Crystal & Space group & Case & Method & Result & experiment \\
\hline
MoTi₂CN₂ & No. 44 & - & PET-OMAD-S (machine-learned potential) & volume 9.7 Å³/atom & - \\
Sn₂Pb₃S₂Se₃ & No. 160 & - & GGA-PBEsol & elastic constant C44 50.14 GPa; Poisson's ratio (Hill average) 0.264; longitudinal speed of sound in a polycrystal 3.668 km/s; transverse speed of sound in a polycrystal 2.077 km/s; elastic Debye temperature 230.9 K & - \\
tantalum niobium oxide (TaNbO₅) & No. 11 & uniaxial [010] strain of -2.4% & GGA-PBEsol & lattice constant a 3.908 Å; lattice constant b 3.740 Å; lattice constant c 13.13 Å; density 6.125 g/cm³; mean distance to the nearest neighbour 1.879 Å; shortest distance from Ta to its first shell of neighbours 1.868 Å & - \\
BiSbSeTe₂ & - & two-dimensional (2D) nanosheet & TPSS & electron affinity 4.52 eV & - \\
B3 zinc(II) oxide & - & - & SCAN & volume 11.8 Å³/atom & ZnO (P63mc): volume 11.80 Å³/atom (diffraction) \\
yttrium gallium nitride (YGaN₂) & No. 115 & uniaxial [001] strain of +1.5% & HSE06@PBE & theoretical band gap 1.52 eV & - \\
barium iron sulfide (BaFe₂S₃) & No. 63 & - & AM05 & density of states within about 0.4 eV of the Fermi level 0.627 states/eV per atom & - \\
barium titanium oxide & No. 20 & uniaxial [001] strain of +0.5% & WC & hole mass (harmonic mean over directions) 1.797 m_e & - \\